Be2Li2PAs (P4mm); WC; cell volume per atom: 13.7 Å³ per atom
Sn2VTa (I4mm), at 1 GPa; DFT-HSE06; cell volume per atom: 20.4 Å³ per atom
Cu5Ag (P4/mmm); r2SCAN+SOC; cell volume per atom: 12.4 Å³ per atom
AlInAu2S2Se2 (C2); PET-OMat-S (machine-learned potential); cell volume per atom: 26.1 Å³ per atom
LaNiIn2Si (Imm2); DFT-r2SCAN; cell volume per atom: 21.4 Å³ per atom
Ta3Ti2 (R-3m); DFT (LDA); cell volume per atom: 16.7 Å³ per atom
In2AsN (P4/mmm); DFT-PBEsol; cell volume per atom: 18.0 Å³ per atom
B2NP (P-4m2), under biaxial strain of +1% in the (001) plane; WC; cell volume per atom: 8.8 Å³ per atom
ZnMg3O4 (Pm); DFT-HSE06; cell volume per atom: 11.9 Å³ per atom
cooperite (PtS); optB86b-vdW; cell volume per atom: 18.7 Å³ per atom [experimental value: volume = 18.36 Å³/atom (diffraction)]
RuTaN (P4/nmm); PET-OMat-S (machine-learned potential); cell volume per atom: 12.2 Å³ per atom
Al4Co3Rh (P4/mmm); PET-OMat-S (machine-learned potential); cell volume per atom: 12.1 Å³ per atom
NbHfSc2O (P4/mmm); DFT-r2SCAN; cell volume per atom: 17.3 Å³ per atom
Rb2CaThO4 (P2/m), +3.6% biaxial strain in the (010) plane; PET-OMat-S (machine-learned potential); cell volume per atom: 20.0 Å³ per atom
SnAlSe2 (I4/mcm); DFT-r2SCAN; cell volume per atom: 26.5 Å³ per atom
ReO3-type WO3, under biaxial strain of +2.4% in the (111) plane; PBEsol+SOC; cell volume per atom: 14.0 Å³ per atom [experimental value: unstrained WO3 (P21/c): volume = 13.22 Å³/atom (diffraction)]
RuLiO3 (P2_1/m); DFT-r2SCAN; cell volume per atom: 11.5 Å³ per atom
CaMgO2 (P4/nmm); B3PW91; cell volume per atom: 12.8 Å³ per atom
In2Ba2O5 (P4/mmm); AM05; cell volume per atom: 16.7 Å³ per atom [experimental value: In2Ba2O5 (Ima2): volume = 16.97 Å³/atom (diffraction)]
CaRhO6Br (P312); DFT-r2SCAN; cell volume per atom: 12.3 Å³ per atom
V2ZrN3 (P4/nmm); r2SCAN+SOC; cell volume per atom: 10.0 Å³ per atom
FeC2N2S2 (C2/m), -0.75% uniaxial strain along [100]; r2SCAN+rVV10 (remark: not the ground state); cell volume per atom: 16.4 Å³ per atom [experimental value: unstrained FeC2N2S2 (C2/m): volume = 16.92 Å³/atom (10 K, diffraction)]
A15 SnZr3 (Pm-3n); DFT-HSE06; cell volume per atom: 22.3 Å³ per atom [experimental value: volume = 22.31 Å³/atom (diffraction)]
rock-salt YN (Fm-3m); WC; cell volume per atom: 14.4 Å³ per atom [experimental value: volume = 14.50 Å³/atom (diffraction)]
AuAgK2H6 (I4/mmm); PET-MAD-S 1.6 (machine-learned potential); cell volume per atom: 13.9 Å³ per atom
SiGeS3Se (P1); r2SCAN+D3(BJ); cell volume per atom: 26.1 Å³ per atom
VMnInF6 (P312); DFT (LDA); cell volume per atom: 14.8 Å³ per atom
B3N2P (I-4m2), -0.75% biaxial strain in the (110) plane; GFN1-xTB (tight binding); cell volume per atom: 7.7 Å³ per atom
MnBaSO (P2_1/m), under biaxial strain of +2% in the (010) plane; PET-OMat-S (machine-learned potential); cell volume per atom: 22.2 Å³ per atom
L12 MnNi3 (Pm-3m), -0.8% biaxial strain in the (001) plane; DFT-r2SCAN; cell volume per atom: 11.1 Å³ per atom [experimental value: unstrained MnNi3 (Pm-3m): volume = 11.60 Å³/atom (diffraction)]
PtCuPTe2 (Cmc21); DFT-HSE06; cell volume per atom: 21.5 Å³ per atom
Al2In2AsP3 (P3m1); DFT-PBEsol; cell volume per atom: 23.4 Å³ per atom